First-principles data

thallium antimony telluride (TlSbTe2) (R-3m, No. 166), (11-20) slab, 11.2 Å film by PBE => mean nearest-neighbour (NN) spacing 3.091 angstrom, vertical distance between the film's topmost and bottommost nuclei 9.115 angstrom, minimum distance between any two atoms 2.912 angstrom
In2S3 (R-3c), O substituting for S, 1 in 18 by HSE06@PBE (remark: doubtful) => calculated maximum gap around the Fermi energy 0.997 eV, calculated HOMO-LUMO energy gap ΔE_HL 0.997 eV; vs experiment: undoped In2S3 (β, I41/amd): band gap = 2.1 eV (indirect)
AlIn2PAs2 (P3m1, No. 156) by PBE => frequency of the lowest Γ-point optical mode (negative values denote imaginary frequencies) 45.71 cm-1
Na3Ag2Cl5 (sodium silver chloride) (C2/m, No. 12) by PBE => ΔH_f -1.29 eV per atom
orthorhombic magnesium germanium nitride (Pna21, No. 33), neutral germanium self-interstitial (Ge_i), 32-atom cell, from the pure elements by SevenNet-l3i5 (machine-learned potential) => formation energy 6.57 eV
WSSe (P-3m1, No. 164), free-standing 2D crystal, 4 layers by PBE+D3(BJ) => mean nearest-neighbour (NN) spacing 2.453 angstrom, thickness excluding van der Waals radii 22.05 angstrom, avg. interlayer spacing 6.282 angstrom
antimony tritelluride (Sb2Te3) (R-3m, No. 166), under -1% of biaxial strain in the (0001) plane by PBE+D3(BJ) => a-axis length 4.229 angstrom, lattice parameter c 30.19 angstrom; vs experiment: unstrained Sb2Te3 (rhombohedral tetradymite, R-3m): a = 4.256, c = 30.363 Å (300 K, hexagonal setting, powder XRD)
rock-salt silver(I) chloride (Fm-3m, No. 225), (001) slab, 8.4 Å film by PBE0@PBE => VBM depth below vacuum 7.13 eV; vs experiment: AgCl (Fm-3m): ionisation energy = 7.55 eV (UPS)
Ni (Fm-3m), Zn substituting for Ni, 1 in 27 by PBEsol (remark: doubtful) => cell spin magnetic moment 15.45 Bohr magnetons
β-zirconium monosilicide by PBEsol => a-axis length 3.727 angstrom, b-axis lattice constant 9.879 angstrom, lattice parameter c 3.744 angstrom, calculated density 5.748 g cm⁻³, mean nearest-neighbour (NN) spacing 2.578 angstrom, minimum distance between any two atoms 2.434 angstrom; vs experiment: a = 3.752, b = 9.9, c = 3.749 Å (powder, Debye-Scherrer X-ray diffraction, on the paper's own axes); ZrSi (phase not stated): density = 5.654 g/cm³ (X-ray)
MgNi2O4 (magnesium nickel oxide) (I41/a, No. 88) by r²SCAN0 => maximum atom-resolved spin moment 0.998 Bohr magnetons
CuCl, (110) film, about 9 Å thick, with F for the outermost Cl by PBE+D3(BJ) => VBM depth below vacuum 4.75 eV
ordered Mg0.4Hg0.2Zn0.4Te (Cm, No. 8) by PBE => calculated maximum gap around the Fermi energy 0.502 eV, calculated HOMO-LUMO energy gap ΔE_HL 0.502 eV
Si4CGe3 (R3m, No. 160), neutral germanium antisite on the silicon site (Ge_Si) (site 3 of 4), 32-atom cell, from the pure elements by r2SCAN => formation energy 0.43 eV
ordered TaAs0.5P0.5 (Imm2, No. 44), (010) slab, 3.4 Å film by r2SCAN => VBM depth below vacuum 4.95 eV
Al5InN6 (P31m), (10-10) surface, 4.8 Å film by PBE => calculated energy gap 1.67 eV